Computed values

With MACE-MPA-0 (machine-learned potential), we obtain for N2 O1 Ti2 (space group #9) a volume of 10.7 Å³/atom.

With PBE+U, we obtain for Cu1 O5 V2 (space group #63) a volume of 13.5 Å³/atom.

Calculations on Ba1 O6 Sr1 Zr2 (space group #65) with GGA-PBE yield a volume of 14.7 Å³/atom.

With GGA-PBE, we obtain for cesium hexabromoselenate (Cs2SeBr6) (space group #225) (-0.5% (001) biaxial strain) a volume of 35.1 Å³/atom.

Calculations on Ge2 Si3 Sn1 (space group #156) with PET-MAD-S 1.6 (machine-learned potential) yield a volume of 23.2 Å³/atom.

Calculations on B6 Gd2 Rh8 Sr1 (space group #69) with PBE+U yield a volume of 13.8 Å³/atom.

Calculations on B2 Ga1 In1 N6 Sc2 (space group #5) with PET-MAD-S 1.6+D3(BJ) (machine-learned potential) yield a volume of 10.9 Å³/atom.

With MS2, we obtain for Cd1 Hg1 Se3 Zn1 (space group #156) a volume of 26.7 Å³/atom.

Calculations on Al1 Ga1 O6 Ti2 (space group #146) (+1.5% (0001) biaxial strain) with PET-OMat-S (machine-learned potential) yield a volume of 10.4 Å³/atom.

Calculations on magnesium sulfide (MgS) (space group #160) with GGA-PBE yield a volume of 23.1 Å³/atom. Measurements on MgS (Fm-3m) find a volume of 17.61 Å³/atom (diffraction).

Calculations on CdBiS2Cl (space group Pnma) (-1% biaxial strain in the (100) plane) with GGA-PBE yield a volume of 24.6 Å³/atom. When unstrained CdBiS2Cl (Pnma) is measured, the volume is 23.76 Å³/atom (293 K, diffraction).

With GGA-PBEsol, we obtain for O6 Sc2 Sr1 Ti1 (space group #155) a volume of 12.4 Å³/atom.

With PBE+U, we obtain for Li2 Mn1 O6 Se1 (space group #34) a volume of 9.6 Å³/atom.

Calculations on Br2 Mo1 N2 W1 (space group #187) with PBE+D3(BJ) yield a volume of 14.5 Å³/atom.

Calculations on Al1 In2 P3 (space group #156) with GGA-PBEsol yield a volume of 23.7 Å³/atom.

Calculations on hcp ruthenium with RPBE yield a volume of 14.0 Å³/atom. Experiment gives Ru (P63/mmc) a volume of 13.57 Å³/atom (diffraction).